Crystal  Symmetry  Case  Theory  Remark  Result  experimental value
BaAu₂O₄  #88  -  DFT-PBEsol  doubtful  mh* (harmonic average over directions) 2.253 m0  -
cubic perovskite KMgF₃  #221  (001) biaxial strain, ε∥ = +3.6%, ε⊥ = 0  GW (G0W0@PBE)  -  theoretical smallest valence-to-conduction band gap at the same k-point 10.84 eV  -
HgI₂  -  2D sheet  DFT-r2SCAN  -  theoretical smallest valence-to-conduction band gap at the same k-point 2.277 eV  -
InP  -  -  GW (G0W0@PBE)  -  theoretical smallest valence-to-conduction band gap at the same k-point 0.937 eV  band gap = 1.35 eV (cubic (-43m))
Sb₂Te₃  #166  -  optB88-vdW  -  mean atomic volume 33.5 Å³/atom  volume = 31.97 Å³/atom (302 K, diffraction)
PdAuSn₂  #164  -  WC  -  electronic density of states near the Fermi level (within about 0.2 eV) 0.386 states/eV per atom; avg. Fermi velocity vF 8.840 10⁵ m/s  -
HfVSe4  -  sheet, +0.5% uniaxial strain along a shortest lattice vector  DFT-PBE  -  magnetic moment 0.19 μ_B/atom  -
Ru₄Cu₃Al₃  #12  biaxial ε∥ = +1.5%, (001) plane  DFT (LDA)  -  electronic density of states near the Fermi level (within about 0.2 eV) 0.829 states/eV per atom  -
TlTiV₂F₁₀  #43  -  DFT-r2SCAN  -  magnetic moment 0.00 μ_B/atom  -
Sr₂SnTiO₆  #225  -  DFT-PBEsol  without LO-TO splitting  ω_max(Γ) 823 cm^-1  -
Sn6S5Se  P-3m1  -  DFT-r2SCAN  doubtful: it includes the strain energy of another functional's geometry  E_f -0.40 eV/atom  -
La2YScO6  P3m1  -  DFT-PBEsol  doubtful  mh* (harmonic average over directions) 3.863 m0  -